First-principles data

* tetragonal Pt₂AuAl [P4/mmm, No. 123]: optPBE-vdW E_f -0.54 eV atom⁻¹
* rhombohedral RbRhO₂ [R3̄m, No. 166]: r2SCAN meta-GGA E_f -1.22 eV atom⁻¹
* tetragonal Y₂NiN₂ [I4/mmm, No. 139]: MACE-MPA-0 (machine-learned potential) stiffness matrix element C44 57.37 GPa, Poisson's ratio from the Hill-averaged bulk and shear moduli 0.267, longitudinal wave velocity of the polycrystalline aggregate 6.458 km/s, aggregate shear-wave velocity VS 3.642 km/s, Debye characteristic temperature from elastic data 496.0 K
* tetragonal ScNbO₄ [I4₁/amd, No. 141]: HSE06 hybrid DFT theoretical minimum vertical band gap 5.175 eV [expt.: ScNbO4 (monoclinic wolframite-type, P2/c): band gap = 4.8 eV (powder, UV-vis diffuse reflectance)]
* orthorhombic RbCuO [Cmcm, No. 63]: HSE12s mean atomic volume 24.1 Å^3/atom [expt.: RbCuO (I4/m): volume = 22.12 Å³/atom (diffraction)]
* rhombohedral ordered Ge₀.₅Si₀.₅C [R3m, No. 160], at 20 GPa: r²SCAN50 theoretical band gap 3.21 eV
* trigonal TiPt₂S₂Se₄ [P3m1, No. 156]: rVV10 (remark: without LO-TO splitting) highest Γ-point phonon frequency 299 1/cm
* monoclinic Au₃CoNi₂O₆ [C2/m, No. 12]: r2SCAN meta-GGA (remark: not the ground state) E_f -0.83 eV atom⁻¹